Calculated properties

DFT (PBEsol) predicts that zircon-type VYbO4 (remark: 4f levels left out; 4f moments left out) has a largest atomic spin magnetic moment of 0.000 μ_B.
DFT (r2SCAN) gives RuBa3NaO6 (R-3c, rhombohedral) (remark: not the ground state) a largest atomic spin magnetic moment of 1.774 μ_B.
WC gives Cr3InMg2S8 (R-3m, rhombohedral) (remark: not the ground state) a largest atomic spin magnetic moment of 2.903 μ_B.
hybrid DFT (HSE06) predicts that NiNaO2 (P2_1/c, monoclinic) has a largest atomic spin magnetic moment of 0.903 μ_B. In the lab, NiNaO2 (monoclinic Jahn-Teller distorted layered structure, C2/m) shows an ordered moment of 1 μB (powder, for Ni, neutron diffraction).
hybrid DFT (HSE06) gives MoMgF6 (R-3, rhombohedral) a largest atomic spin magnetic moment of 1.726 μ_B.
DFT (PBEsol) gives a Sn dopant on a vanadium site in AlV4Se8 (F-43m, cubic) (1 of 8 replaced) a largest atomic spin magnetic moment of 1.450 μ_B.
DFT (PBEsol) gives CrNaSe2 (P-3m1, trigonal) a largest atomic spin magnetic moment of 2.937 μ_B. Experimentally, CrNaSe2 (R-3m) has an ordered moment of 2.3 μB (for Cr, neutron diffraction).
rVV10 predicts that Sn2CrBaF8 (P-1, triclinic) has a largest atomic spin magnetic moment of 3.073 μ_B.
LDA+U predicts that WMn2Ba3O9 (P-3m1, trigonal) has a largest atomic spin magnetic moment of 3.923 μ_B.
hybrid DFT (HSE06) predicts that a Mo dopant on a Si site in orthorhombic BeSiN2 (Pna2_1, orthorhombic) (1 of 8 replaced) (remark: doubtful: the result may have an error that comes from the set-up or the analysis) has a largest atomic spin magnetic moment of 1.126 μ_B.
r2SCAN+rVV10 gives Au substituting for Ge in orthorhombic CuGeO3 (Pmma) (1 in 6) (remark: not the ground state) a largest atomic spin magnetic moment of 0.688 μ_B.
hybrid DFT (HSE06) predicts that the (11-20) face of Ni2SrF6 (P-31m, trigonal) (film thickness 5.2 Å) has a largest atomic spin magnetic moment of 1.754 μ_B.
DFT (PBEsol) predicts that the (010) surface of UAg2Tl2Se4 (C2/m) (4.2 Å film) has a largest atomic spin magnetic moment of 1.799 μ_B.
DFT (r2SCAN) predicts that the (100) surface of CsCaMnCl6 (C2) (6.9 Å film) has a largest atomic spin magnetic moment of 3.669 μ_B.
DFT-LDA predicts that VOF (Pnma, orthorhombic) has a largest atomic spin magnetic moment of 1.896 μ_B.
PBEsol+D3(BJ) gives a neutral Ga vacancy (site 1 of 3) in GaAlAs2 (P3m1) (48-atom cell) a largest atomic spin magnetic moment of 0.179 μ_B.